Calculated properties

With r2SCAN+rVV10, we obtain for monoclinic CoInNiSb [P2_1] a density of states within about 0.2 eV of the Fermi level of 0.548 states/eV per atom.
With PBEsol, we obtain for neutral Va_Y (site 1 of 3) in rhombohedral ordered Y3Sc0.5Al0.5N4 [R-3m] (48-atom supercell) (remark: doubtful: the cell isn't fully relaxed) a net spin moment of the cell of 1.112 μB and a largest spin moment on one atom of 0.178 μB.
Calculations on a (11-20)-oriented surface of rhombohedral CSi8Sn [R3m] (5.6 Å thick) with PBEsol yield a density of states within about 0.2 eV of the Fermi level of 0.130 states/eV per atom.
With r2SCAN+rVV10, we obtain for trigonal NiP2Si [P3m1] a density of states within about 0.2 eV of the Fermi level of 0.348 states/eV per atom and a mean Fermi velocity of 5.820 10⁵ m/s.
With r²SCAN, we obtain for Rb2NbBr2I4 [C2/m] a volume of 39.3 Å³ per atom.
With r²SCAN, we obtain for monoclinic AtCaHO [C2/m] a formation energy of -2.02 eV per atom.
With PBEsol, we obtain for Cl_Se (site 1 of 2) in monoclinic BaLi2SSe3Si [Cm] (on 1 of 12 sublattice sites) a substitution energy of 0.53 eV.
With N12, we obtain for Ge_Ga in orthorhombic AlGaNbTi [Pmmm] (on 1 of 8 sublattice sites) a density of states within about 0.4 eV of the Fermi level of 0.577 states/eV per atom.
Calculations on W substituting for Nb (next to 4 Mo and 4 Rh) in Nb4Mo3Rh [Pmmm] (1 in 16) with HSE06 yield a substitution energy of 0.89 eV.
Calculations on In_Cu in β-CCuNS [R3m] (on 1 of 8 sublattice sites) with HSE06 yield a calculated widest gap near the Fermi level of 3.447 eV and a calculated gap between filled and empty levels of 3.447 eV. Experimentally, undoped CCuNS (beta, hexagonal (rhombohedral), R3m) has a band gap of 3.6 eV (powder, UV-visible absorption).
Calculations on a (11-20)-oriented surface of rhombohedral Cl2FrI [R-3m] (9.5 Å thick) with SG4 yield a surface energy of 0.05 J/m².
With PBEsol, we obtain for tetragonal GeHfTe [P4/nmm] a volume of 20.7 Å³ per atom. In experiments on it, the volume is 21.22 Å³/atom (diffraction).
With LDA, we obtain for cubic Cu5Ti [F-43m] a calculated band gap of 0.00 eV.
Calculations on Ge substituting for Al (site 1 of 6) in TaNb3Al12 [P2/m] (1 in 24) with r2SCAN+D3(BJ) yield a substitution energy of 0.67 eV.
With HSE06, we obtain for a (001)-oriented surface of tetragonal Pd5V4 [I4/mmm] (7.4 Å thick) (remark: doubtful: it includes the strain energy of another functional's geometry) a surface energy of 1.59 J/m².
Calculations on the (10-10) surface of MgRh2 [P63/mmc] (8.8 Å film) with HSE06 yield a work function of 4.16 eV.
Calculations on Ta_Hf in a sheet of BrHHfS (on 1 of 9 sublattice sites) with TASK yield a net spin moment of the cell of 1 μB and a largest spin moment on one atom of 0.698 μB.
Calculations on a (001)-oriented surface of cubic GeNb4Se8 [F-43m] (10.4 Å thick) with r²SCAN yield an ionization energy of 4.80 eV.
With r²SCAN, we obtain for a (11-20)-oriented surface of hexagonal SV [P-6m2] (6.2 Å thick) (remark: doubtful) a surface energy of 0.98 J/m².
With r2SCAN+D3(BJ)-ATM, we obtain for Te_Se (site 6 of 7) in monoclinic ordered Sn0.75Ge0.25S0.25Se1.75 [Cm] (on 1 of 21 sublattice sites) a substitution energy of 0.60 eV.
With PBEsol, we obtain for a (100)-oriented surface of monoclinic AlB5N6 [C2] (4.0 Å thick) an ionization energy of 6.47 eV.
Calculations on Ag_Ni (next to 9 Ni and 3 Si) in hexagonal Ni5Si [P-62m] (on 1 of 30 sublattice sites) with r²SCAN yield a substitution energy of 1.62 eV.
With PBEsol, we obtain for Ir_V in kagome-staircase Ni3O8V2 (on 1 of 4 sublattice sites) a calculated gap between filled and empty levels of 0.000 eV.
With PET-OMAD-S (machine-learned potential), we obtain for Pb2SeTe [R3m] a formation energy of -0.38 eV per atom.